Simulation summary

1. ordered In0.5Ga1.5O3 (Cm, monoclinic), +4.5% biaxial strain in the (010) plane: HSE06@PBE calculated band-gap energy 2.72 eV; vs observed: In0.5Ga1.5O3 (alloy): band gap 4.55 eV (PLD film)
2. corundum-type gallia: HSE06@PBE calculated band-gap energy 4.45 eV; vs observed: band gap 5.1 eV (α, corundum)
3. TaBGe2 (R3m, rhombohedral), on the lattice of VBGe2: DFT (LDA) calculated band-gap energy 0.00 eV
4. zinc-blende indium(III) phosphide, -2% uniaxial strain along [110]: DFT (LDA) calculated band-gap energy 0.16 eV; vs observed: unstrained InP (F-43m): band gap 1.35 eV (300 K)
5. ferroselite (iron diselenide), +3% uniaxial strain along [001]: GW (G₀W₀@PBE) (remark: doubtful) calculated band-gap energy 0.50 eV; vs observed: unstrained FeSe2 (Pnnm): band gap 0.9 eV
6. ordered Mg0.25Zn0.75O (P3m1, trigonal), -3.6% biaxial strain in the (11-20) plane: AM05 calculated band-gap energy 1.27 eV; vs observed: Mg0.25Zn0.75O (alloy, P63mc): band gap 3.83 eV (film, optical absorption)
7. hexagonal cadmium(II) sulfide: WC calculated band-gap energy 1.05 eV; vs observed: band gap 2.42 eV (wurtzite, at Γ)
8. WMoSTe3 (P3m1, trigonal): vdW-DF calculated band-gap energy 0.30 eV
9. antimony sulfobromide, sheet, on the lattice of NiSBr: HSEsol calculated band-gap energy 0.00 eV
10. CsSrCl3 (Cm), -1.5% uniaxial strain along [100]: DFT-PBEsol calculated band-gap energy 4.98 eV
11. TaNbN2 (Pmm2), +2% biaxial strain in the (001) plane: DFT-PBEsol calculated band-gap energy 0.00 eV
12. Cu2TaNbS6 (Pmc21, orthorhombic): hybrid DFT (HSE06) calculated band-gap energy 1.09 eV
13. Zn3SeTe2 (P3m1, trigonal): DFT-PBEsol calculated band-gap energy 0.54 eV
14. bismuth trichloride (P-3, trigonal): HSE06@PBE calculated band-gap energy 4.14 eV
15. ZrTiMo2Si4 (Pmm2, orthorhombic), +2% uniaxial strain along [001]: LAK calculated band-gap energy 0.00 eV
16. FeZnO2 (P-6m2, hexagonal): DFT (LDA) (remark: not the ground state) calculated band-gap energy 0.00 eV